Formula & Space group & Case & measured & Functional & Volume per atom [Å3/atom] \\
\hline
PdSi$_{15}$B$_{8}$P$_{8}$ & C2 & - & - & r²SCAN & 15.3 \\
TcBe$_{16}$Sn$_{15}$As$_{32}$ & P$\bar{4}$ & - & - & r²SCAN & 22.1 \\
Ta4Nb4Ru & I4/mmm & - & - & r²SCAN & 17.4 \\
BaAuSn3 & I4mm & - & volume 27.75 Å³/atom (293 K, diffraction) & LDA & 26.9 \\
Li$_{4}$CrO$_{5}$ & P$\bar{1}$ & - & - & r²SCAN & 8.3 \\
GdCo2Ni2B & Cmm2 & - & - & r²SCAN & 12.3 \\
VS2 & R3m & - & - & r2SCAN+rVV10 & 17.6 \\
KAlSiO$_{4}$ & P31c & - & volume 14.32 Å³/atom (diffraction) & r2SCAN+rVV10 & 14.2 \\
SbAsSe$_{3}$ & Pnma & - & - & HSE06+D3 & 24.2 \\
FeCo$_{5}$ & P4/mmm & - & - & r²SCAN & 11.1 \\
YMn2B6 & Immm & no spin & - & r²SCAN & 8.8 \\
NbSeS & R3m & - & - & rev-vdW-DF2 & 20.7 \\
LiSi$_{2}$N$_{3}$ & Cmc2$_{1}$ & - & - & r2SCAN+rVV10 & 9.6 \\
Sc$_{2}$Ni$_{5}$B$_{4}$ & C2/m & - & - & r²SCAN & 10.8 \\
Ag$_{2}$MgSiS$_{4}$ & I$\bar{4}$2m & - & - & HSE06+D3 & 20.9 \\
Ca$_{2}$InN & Cmcm & - & volume 22.16 Å³/atom (diffraction) & PBEsol & 21.3 \\
Mn2FeGeN & P4/mmm & - & - & r²SCAN & 12.2 \\
MgHf$_{4}$N$_{5}$ & I4/m & - & - & r2SCAN+rVV10 & 11.3 \\
Zr$_{3}$Sb & Pm$\bar{3}$n & - & - & r2SCAN+rVV10 & 21.9 \\
SrY$_{2}$O$_{2}$ & I4/mmm & - & - & r2SCAN+rVV10 & 27.6 \\
Ag$_{16}$Zn$_{8}$TiSi$_{7}$Se$_{32}$ & I$\bar{4}$ & - & - & r2SCANh & 24.2 \\
HfHg$_{7}$As$_{16}$ & P1 & - & - & r2SCAN+rVV10 & 24.1 \\
Cr$_{11}$Si$_{24}$Te & F222 & - & - & r2SCANh & 12.0 \\
NiAsO$_{3}$ & R$\bar{3}$ & - & - & r2SCAN+U & 11.4 \\